Calculated properties

ordered Hf0.75Ti0.25SnO3 (Pm) by r²SCANh → theoretical Eg 3.32 eV
TlMgPO4·6H2O (Pmn21) by an optimally tuned hybrid with spin-orbit coupling → theoretical Eg 7.41 eV
Y3InO6 (R-3) by r²SCAN0 → theoretical Eg 6.39 eV [lab value: Y1.5In0.5O3 (alloy, Ia-3): band gap 4.7 eV (film, UV-vis transmission)]
Na2Ca2(CO3)3 (Amm2) by HSE06 → theoretical Eg 6.74 eV [lab value: optical gap 6.05 eV (powder, UV cutoff edge in diffuse reflectance)]
Ca2Hf7O16 (R-3) by G0W0 with spin-orbit coupling → theoretical Eg 6.52 eV
Mg2Ge3O8 (C2/m) by an optimally tuned hybrid with spin-orbit coupling → theoretical Eg 6.57 eV
CaFeSi2O6 (C2/c) by HSE06 → theoretical Eg 3.61 eV
δ-strontium metasilicate by DD-RSH-CAM with spin-orbit coupling → theoretical Eg 8.55 eV